How well do first-principles methods describe ThMoTe2O9 (C2/c)?

### Volume
| source | value | notes |
|---|---|---|
| r2SCAN meta-GGA | 15.01 Å³/atom | calculated |
| measured | 14.87 Å³/atom | 293 K, diffraction |